Within PET-OMat-S (machine-learned potential), RuCu7 (Fm-3m, #225) is found to have a formation enthalpy of 0.15 eV per atom.
Within DFT-PBEsol, Ge2BiAsSe5 (Cm, #8) is found to have a formation enthalpy of -0.19 eV per atom.
Within PET-OMat-S (machine-learned potential), B2 CoHf (Pm-3m) is found to have an average volume per atom of 15.7 A^3/atom. When CoHf (Pm-3m) is measured, the volume is 15.84 Å³/atom (diffraction).
Within DFT-r2SCAN, Cu2HfP2 (P-3m1, #164) (at 8 GPa) is found to have a lattice parameter a of 3.720 Å, a length of lattice vector c of 6.026 Å, a mass density of 8.452 g/cc, a mean nearest-neighbour distance of 2.331 Å, a distance from copper to the closest atom in its first coordination shell of 2.259 Å and a maximum first-shell bond length around copper of 2.335 Å. As measured, Cu2HfP2 (P-3m1) at ambient pressure has a = 3.799, c = 6.16 Å (powder).
Within GAM, TaTiC2 (Pmmn, #59) is found to have a mean density of states in a window of roughly ±0.2 eV centred on E_F of 0.298 states/eV per atom.
Within rigid-ion Morse (force field), paraelectric barium monoaluminate (+0.75% [1-100] uniaxial strain) is found to have a strain-induced change in total energy of 0.176 meV/atom and an applied uniaxial stress (σ > 0 for tension) of 0.506 GPa.
Within rev-vdW-DF2, InNbO4 (Pnc2) (+1.2% biaxial strain in the (001) plane) is found to have a computed band gap of 3.16 eV.
Within DFT-PBEsol, Ba2AuO2Cl (R-3m, #166) (remark: without LO-TO splitting) is found to have a maximum zone-center phonon frequency (no LO-TO splitting) of 591 cm^-1.
Within DFT-HSE06, L12 TaCo3 (biaxially strained by +1.6% in the (111) plane) is found to have a mean density of states in a window of roughly ±0.2 eV centred on E_F of 0.352 states/eV per atom, a mean carrier speed at the Fermi energy of 4.356 10⁵ m/s, a strain-induced change in total energy of 10.86 meV/atom and an average in-plane stress (σ_xx + σ_yy)/2 (tensile > 0) of 9.033 GPa.
Within DFT-HSE06, NiAs-type titanium arsenide (P63/mmc, #194) is found to have a computed band gap of 0.00 eV.
Within MS0, CdIn2SiN4 (I-42m, #121) (at 10 GPa) is found to have an average volume per atom of 13.0 A^3/atom.
Li3Ru (P63/mmc) (on the lattice of Mg3Ru) was studied in SOGGA, where its mean density of states in a window of roughly ±0.2 eV centred on E_F equals 1.056 states/eV per atom, its spin polarization P close to the Fermi level equals -71.18 % and its maximum spin magnetic moment on a single atom equals 1.281 μB.
Within PET-OMat-S (machine-learned potential), Rb2ZnO2 (I4/mmm, #139) (remark: without LO-TO splitting) is found to have a maximum zone-center phonon frequency (no LO-TO splitting) of 726 cm^-1.
Within DD-RSH-CAM, MgGa2Se3Te (P1, #1) (+0.75% [010] uniaxial strain) is found to have a computed band gap of 2.92 eV.
HfTa2CN2 (I4mm, #107) was studied in optPBE-vdW, where its average volume per atom equals 11.4 A^3/atom.
lithium indium telluride (P-3m1, #164) (+1.5% [11-20] uniaxial strain) was studied in MS1, where its strain-induced change in total energy equals 0.738 meV/atom and its applied uniaxial stress (σ > 0 for tension) equals 0.640 GPa.
Zn6SnO8 (Fm-3m) was studied in SevenNet-l3i5 (machine-learned potential) (remark: without LO-TO splitting), where its maximum zone-center phonon frequency (no LO-TO splitting) equals 543 cm^-1.
Within DFT-r2SCAN, ZrZnGa (C2/m, #12) is found to have a ⟨d_NN⟩ (Zn site, 10-fold coordination) of 2.805 Å.
Within DFT-r2SCAN, Cd2Si2BiAs3 (C2, #5) is found to have a formation enthalpy of -0.08 eV per atom.
LaPtPdAu (Pmmm) was studied in vdW-DF3-opt1, where its mean density of states in a window of roughly ±0.2 eV centred on E_F equals 0.281 states/eV per atom and its mean carrier speed at the Fermi energy equals 4.807 10⁵ m/s.
K2BrClF2 (I4mm, #107) was studied in DFT-PBEsol, where its computed band gap equals 2.29 eV.
Within DFT (LDA), RhPd (R-3m, #166) is found to have an in-plane ρλ product of 3.940 10⁻¹⁶ Ω m² and a ρ_0λ along c of 3.770 10⁻¹⁶ Ω m².
Within DFT-r2SCAN, Cs3K2AuSb2 (R-3m, #166) (biaxially strained by +2.4% in the (0001) plane) (remark: without LO-TO splitting) is found to have a maximum zone-center phonon frequency (no LO-TO splitting) of 162 cm^-1.
Within BEEF-vdW, Mg2NiAg (P4/mmm, #123) is found to have a formation enthalpy of -0.19 eV per atom.